## MgZnTe2 [R3m]
SevenNet-l3i5 (machine-learned potential) results
enthalpy of formation: -0.67 eV/atom

## In2BAl3N6 [Cm]
DFT (LDA) results
enthalpy of formation: -1.00 eV/atom

## GaIn2AsSb2 [P3m1]
optB86b-vdW results
enthalpy of formation: -0.10 eV/atom

## CuNa3H4O4 [Cm]
DFT-PBEsol results
enthalpy of formation: -1.11 eV/atom

## SnIn2S2Te2 [I-4m2]
DFT (LDA) results
remark: doubtful: it includes the strain energy of another functional's geometry
enthalpy of formation: -0.29 eV/atom

## Pt3Fe13 [P4/mmm]
AM05 results
remark: doubtful: it includes the strain energy of another functional's geometry
enthalpy of formation: -0.01 eV/atom

## Ta2O5 [I4/mmm]
DFT (LDA) results
enthalpy of formation: -2.95 eV/atom
lab value: Ta2O5 (phase not stated): formation enthalpy -489 kcal/mol (298 K)

## GeSb2S2Te2 [Cm]
PET-OMat-S (machine-learned potential) results
enthalpy of formation: -0.09 eV/atom

## TiZr2O6 [Immm]
DFT (r2SCAN) results
enthalpy of formation: -3.44 eV/atom

## Pt4GeSi3 [Pm]
MACE-MPA-0 (machine-learned potential) results
enthalpy of formation: -0.64 eV/atom

## Ni3PdGeSi3 [Pm]
DFT-PBE results
remark: doubtful: it includes the strain energy of another functional's geometry
enthalpy of formation: -0.43 eV/atom

## Ni4CuY [Cmmm]
DFT (r2SCAN) results
remark: doubtful: it includes the strain energy of another functional's geometry
enthalpy of formation: -0.27 eV/atom

## W7Ta [P2/m]
DFT-PBE results
remark: doubtful: it includes the strain energy of another functional's geometry
enthalpy of formation: -0.03 eV/atom

## Cu2WTi [Pmm2]
DFT-PBE results
enthalpy of formation: 0.23 eV/atom

## IrCo3 [P-6m2]
PET-OMat-S (machine-learned potential) results
enthalpy of formation: 0.04 eV/atom

## Co6TiCdC2 [P4/mmm]
MACE-MPA-0 (machine-learned potential) results
enthalpy of formation: -0.08 eV/atom

## TiSn2S3Se3 [P3m1]
MACE-MPA-0+D3(BJ) (machine-learned potential) results
enthalpy of formation: -0.71 eV/atom

## AlAuNd [P6_3/mmc]
MACE-MPA-0 (machine-learned potential) results
enthalpy of formation: -0.71 eV/atom

## CdI2-type SnSe2
r²SCAN+D3(BJ) results
enthalpy of formation: -0.45 eV/atom
lab value: formation enthalpy -120 kJ/mol, or -0.43 eV/atom (298 K, thermochemical tables)

## VPt3S8 [P2/m]
PBE+D3(BJ) results
enthalpy of formation: -0.53 eV/atom

## W2MgCaSe8 [I-4]
DFT-PBEsol results
enthalpy of formation: -0.45 eV/atom

## CoScLiF6 [P4_2nm]
PBE+U results
enthalpy of formation: -3.41 eV/atom

## AgCuF2 [P4/mmm]
DFT-PBE results
enthalpy of formation: -0.80 eV/atom

## Mg3SeTe2 [P3m1]
PET-OMAD-S+D3(BJ) (machine-learned potential) results
enthalpy of formation: -0.88 eV/atom

## KFeMo2O8 [P-3m1]
PBE+U results
enthalpy of formation: -2.08 eV/atom

## Cd2SeTe [P-4m2]
DFT-PBEsol results
enthalpy of formation: -0.46 eV/atom

## Zn2STe [P3m1]
PBE+D3 results
remark: doubtful: it includes the strain energy of another functional's geometry
enthalpy of formation: -0.57 eV/atom

## phi-AgIn2 [I4/mcm]
DFT-PBE results
enthalpy of formation: -0.04 eV/atom

## Al2NbCs3C3 [P-62m]
SevenNet-l3i5 (machine-learned potential) results
enthalpy of formation: 0.40 eV/atom

## GeTaCSn [Pmm2]
MACE-MPA-0 (machine-learned potential) results
remark: doubtful: it relaxed to a cell whose proportions differ from the given one's by over 8%
enthalpy of formation: 0.44 eV/atom

## Zn2CaN2 [P-3m1]
DFT-PBE results
enthalpy of formation: -0.65 eV/atom

## BaSeO4 [F-43m]
DFT-PBEsol results
enthalpy of formation: -1.54 eV/atom
lab value: BaSeO4 (Pnma): formation enthalpy -280 kcal/mol (298 K)